Simulation summary

formula & space group & method & V/N [A^3/atom] & measured \\
\hline
SrCaTi2O6 & Fm-3m & LAK & 12 & - \\
orthorhombic ordered In0.5Al0.5Sb & #31 & PET-OMAD-S (machine-learned potential) & 32 & - \\
monoclinic SnGeSi & #12 & GGA-PBE & 27 & - \\
tetragonal Sr3CaHg2Sn2 & #115 & PET-MAD-S 1.6 (machine-learned potential) & 31 & - \\
chalcopyrite MgSiAs2 & - & LDA & 23 & - \\
orthorhombic Y3InAs2Br6 & #69 & WC & 30 & - \\
alpha-CsPbI3 & #221 & SevenNet-0 (machine-learned potential) & 52 & CsPbI3 (Pnma): volume = 44.51 Å³/atom (295 K, diffraction) \\
tetragonal Ge & #139 & LDA & 24 & Ge (Fd-3m): volume = 22.63 Å³/atom (298 K, diffraction) \\
Hf2ZrTiN4Br4 & Fmm2 & PBE+D3(BJ) & 20 & - \\
trigonal ZrTa2C3 & #164 & GGA-PBEsol & 11 & - \\
orthorhombic Cd4SSeTe2 & #25 & MACE-MPA-0 (machine-learned potential) & 32 & - \\
trigonal CaZn2As2 & #164 & PET-MAD-S 1.6 (machine-learned potential) & 21 & volume = 21.03 Å³/atom (diffraction) \\
monoclinic NbMoReS6 & #8 & r2SCAN+D3(BJ) & 18 & - \\
trigonal CaCd2P2 & #164 & r²SCAN & 22 & volume = 22.28 Å³/atom (diffraction) \\
orthorhombic HfMoP2 & #44 & GGA-PBE & 16 & - \\
fluorite CdF2 & Fm-3m & PET-MAD-S 1.6+D3(BJ) (machine-learned potential) & 13 & volume = 13.03 Å³/atom (diffraction) \\
marcasite-type CuSe2 & - & GGA-PBE & 20 & volume = 19.43 Å³/atom (diffraction) \\
orthorhombic ordered W0.5Mo0.5 & #65 & GGA-PBE & 16 & - \\
NiFe & P4/mmm & MEAM (force field) & 11 & - \\
α-quartz GeO2 & #154 & MACE-MPA-0+D3(BJ) (machine-learned potential) & 14 & volume = 13.54 Å³/atom (298 K, diffraction) \\
Li4MgBi3 & I4/mmm & RPBE & 24 & - \\
cubic Li4ZnCd3As4 & #215 & GGA-PBE & 20 & - \\
orthorhombic TiVSi2 & #25 & GGA-PBE & 14 & - \\
trigonal Ga2NP & #156 & PET-OMAD-S (machine-learned potential) & 15 & - \\